Simulation summary

PET-OMat-S (machine-learned potential) gives Cd3HgZn2Se6 (Cm) a volume per atom of 28 Å³/atom.
r²SCAN+rVV10 gives NaAg2AlF6 (R-3) a volume per atom of 12 Å³/atom.
r²SCAN+D3(BJ)-ATM gives In6GaP4As3 (No. 160) a volume per atom of 26 Å³/atom.
HISS gives In4Ga2As3Sb3 (P3m1) (+0.5% uniaxial strain along [1-100]) a volume per atom of 29 Å³/atom.
r²SCAN+D3(BJ) predicts that NbPt (No. 51) (under uniaxial strain of +1.6% in the [001] direction) has a volume per atom of 16 Å³/atom.
DFT-PBEsol predicts that MgPbSn2Te4 (No. 10) (biaxially strained by +1.5% in the (001) plane) has a volume per atom of 31 Å³/atom.
vdW-DF-cx gives TlInSe2 (R3m) a volume per atom of 27 Å³/atom. As measured, TlInSe2 (I4/mcm) has a volume of 27.90 Å³/atom (diffraction).
vdW-DF gives Mg2Pd3Sb (No. 164) (biaxially strained by -1.2% in the (0001) plane) a volume per atom of 18 Å³/atom.
DFT-PBEsol predicts that Zn2GeSiSb3P (No. 1) has a volume per atom of 25 Å³/atom.
DFT-PBEsol predicts that Mg2Cd3S5 (No. 44) (biaxially strained by +2% in the (100) plane) has a volume per atom of 24 Å³/atom.
DFT-HSE06 predicts that La2Rh4ZnIn5 (No. 65) has a volume per atom of 21 Å³/atom.
EAM (force field) gives PtCu2Al (I-4m2) a volume per atom of 13 Å³/atom.